## Y4TiSb5 (space group P-3m1)
r2SCAN+rVV10 results
formation energy: -1.11 eV per atom

## Sb3 Sc2 Si5 (space group R3m, rhombohedral), no spin
r2SCAN+rVV10 results
formation energy: -0.36 eV per atom

## AgInS2 (space group R-3m)
r²SCAN results
net magnetic moment: 0.00 μB per atom

## strontium peroxide (SrO2) (space group P63/mmc, hexagonal)
HSE results
calculated least direct gap: 4.14 eV
calculated band gap with spin-orbit coupling: 4.12 eV

## niobium dioxide (NbO2) (space group P21/c, monoclinic), no spin
r²SCAN results
volume: 11.7 Å³ per atom
experiment: NbO2 (I41/a): volume 11.72 Å³/atom (diffraction)

## Ca1 Hf2 N4 Zn1 (space group C2/m, monoclinic)
r²SCAN results
formation energy: -1.45 eV per atom

## Mn3Se2S (space group P63/mmc)
r2SCAN+rVV10 results
density: 5.30 g/cm³
energy above competing phases: 10 meV/atom
cohesive energy: 4.12 eV/atom

## B9 Be1 H3 O16 (201) (space group P1, triclinic)
r²SCAN results
surface energy: 0.70 J/m²